Computed values

Formula  Symmetry  System  Theory  Remark  Result  observed
wolframite-type GaTaO4  P2/c  Te substituting for Ga, 1 in 4  HSE06 hybrid DFT  -  calculated widest gap near the Fermi level 3.130 eV; calculated gap between filled and empty levels 0.000 eV  undoped GaTaO4 (P2/c): band gap = 4.61 eV (powder, diffuse reflectance)
RhIrLa2B2N2  P-4m2  -  rev-vdW-DF2  -  density of states within about 0.2 eV of the Fermi level 0.217 states/eV per atom  -
PtMgAs  F-43m  -  vdW-DF-cx  -  calculated band gap 0.00 eV  -
Cu2PtCo2(110) surface  Immm  8.4 Å thick film  GGA-PBEsol  -  magnetic moment 0.71 μB per atom  -
Sn2PbCs2Te4(010) surface  C2/m  6.6 Å thick film  HSE03  -  calculated smallest direct gap 1.395 eV  -
magnesium hafnate  R-3  Hf(Mg)× center, periodic cell with 40 atoms  r2SCAN meta-GGA  -  calculated widest gap near the Fermi level 4.865 eV; calculated gap between filled and empty levels 0.426 eV  -
Cu2MgSe2  R-3m  -  HSEsol  -  calculated smallest direct gap 1.271 eV  -
Al3Cu2Ru(101) surface  P4/mmm  14.2 Å thick film  BEEF-vdW  -  work function 4.64 eV  -
Pd4Ge(100) surface  Cmmm  8.0 Å thick film  r2SCAN meta-GGA  -  density of states within about 0.2 eV of the Fermi level 0.366 states/eV per atom  -
RbLaTl2Br6  R3  Se substituting for Br (2-fold site), 8.33% Se  HSE06 hybrid DFT  -  calculated widest gap near the Fermi level 2.941 eV; calculated gap between filled and empty levels 1.283 eV; net spin moment of the cell 1 μB; largest spin moment on one atom 0.479 μB  -
MoNb2ZrS8  Imm2  -  optB88-vdW  doubtful: a missing or small moment may come from starting with too little spin, or none  largest spin moment on one atom 0.010 μB  -
Sn4Pt3  R-3m  v(Sn)× center (6-fold site), periodic cell with 28 atoms  r2SCAN meta-GGA  -  mean outward shift of the defect site's first shell of neighbours 0.092 Å; largest shift of a host atom 0.122 Å  -
FeCoPt3Ni4  Cm  -  EAM (force field)  -  volume 11.9 Å³ per atom  -
ScCaSe2  -  slab cut parallel to the (100) plane, t_film ≈ 8 Å, surface ∥ parent {110}_cubic, outermost Ca → Mg  r2SCAN meta-GGA  -  work function 3.44 eV  -
CoHfGe  P-62c  -  HSE06 hybrid DFT  -  density of states within about 0.4 eV of the Fermi level 0.277 states/eV per atom  -
AuBa2Se(010) surface  Pmmn  13.1 Å thick film  r2SCAN meta-GGA  -  density of states within about 0.2 eV of the Fermi level 0.679 states/eV per atom  -